Computed values

Q: What does MACE-MPA-0+D3(BJ) (machine-learned potential) give for Au2HgSiTe4 (No. 121)?
A: The formation energy from the elements is 0.01 eV per atom.

Q: What does non-SCC DFTB+LJ (tight binding) give for a 2D sheet of MoS2 (moly disulfide) (strained +1.2% along both in-plane axes)?
A: The computed band gap is 0.99 eV.

Q: What does PBE give for GeSn2 (No. 164)?
A: The mass density is 5.313 g/cm^3, the ⟨d_NN⟩ is 2.702 Å, the cell length a is 4.498 Å, the c is 11.06 Å and the avg. NN distance at the Sn site (4 neighbors) is 2.778 Å.

Task: estimate the revPBE+D3(BJ) result for romarchite (tin(II) oxide) (+0.8% (001) biaxial strain) (remark: without LO-TO splitting).
Answer: highest phonon wavenumber at q = 0 (without LO–TO splitting) 515 cm⁻¹

Task: estimate the PBE result for AgCuNiSn (No. 216).
Answer: volume per atom 15.4 A^3/atom

Q: What does PBEsol give for InSbNi2O6 (No. 146) (remark: without LO-TO splitting)?
A: The highest phonon wavenumber at q = 0 (without LO–TO splitting) is 622 cm⁻¹.
Experiment gives it a highest zone-centre phonon of 702 cm⁻¹ (single crystal, 300 K, polarized Raman scattering).

Task: estimate the r²SCAN+rVV10 result for MoReTe4 (No. 187).
Answer: net magnetic moment μ 0.16 μ_B/atom

Q: What does PBEsol give for Hf2ZrNbO8 (No. 115) (remark: doubtful)?
A: The DOS near E_F (about ±0.4 eV) is 0.260 states/eV per atom.

Task: estimate the PBEsol result for SrIn2P2 (P63/mmc) (-3% uniaxial strain along [0001]).
Answer: strain-induced change in total energy 6.673 meV per atom and uniaxial stress (tension positive) -2.735 GPa

Q: What does AM05 give for wurtzite copper monoiodide (under uniaxial strain of +2% in the [0001] direction) (remark: doubtful)?
A: The uniaxial stress (tension positive) is 1.383 GPa.

Q: What does PBEsol give for rock-salt LaAs (Fm-3m)?
A: The volume per atom is 28.5 A^3/atom.
Experiment gives it a volume of 29.09 Å³/atom (diffraction).

Q: What does PBEsol give for Zn4SSeTe2 (No. 111)?
A: The volume per atom is 24.2 A^3/atom.

Q: What does PBE+D3(BJ) give for InVP2Cl2 (No. 38)?
A: The cell length a is 4.421 Å, the lattice parameter b is 3.418 Å, the c is 18.73 Å, the mass density is 3.505 g/cm^3, the ⟨d_NN⟩ is 2.406 Å and the shortest P nearest-neighbour distance is 2.260 Å.

Task: estimate the PBEsol result for Nb2RuCu (No. 99) (remark: without LO-TO splitting).
Answer: highest phonon wavenumber at q = 0 (without LO–TO splitting) 237 cm⁻¹

Q: What does PBEsol give for VCoSi (F-43m)?
A: The volume per atom is 12.9 A^3/atom.
In experiments on VCoSi (Pnma), the volume is 12.23 Å³/atom (293 K, diffraction).

Task: estimate the MACE-MPA-0 (machine-learned potential) result for CuZnTi2O6 (No. 146).
Answer: formation energy from the elements -2.30 eV per atom